Calculated properties

Li4Al3Ge3O12Cl sodalite
functional: r²SCAN, of the electrons alone, at long wavelengths
refr. index: 1.583
birefringence magnitude: 0.000

magnesium orthoborate (Mg3(BO3)2) (Pnnm)
functional: r²SCAN, of the electrons alone, at long wavelengths
refr. index: 1.658
birefringence magnitude: 0.019
expt.: refractive index = 1.652 (at 589 nm, least principal value, optical mineralogy)

Ba2 Ca1 F6 (Immm)
functional: r²SCAN, of the electrons alone, at long wavelengths
refr. index: 1.506
birefringence magnitude: 0.006

N3 Na1 Zr2 (Cm)
functional: r²SCAN, of the electrons alone
refr. index: 2.881
birefringence magnitude: 0.184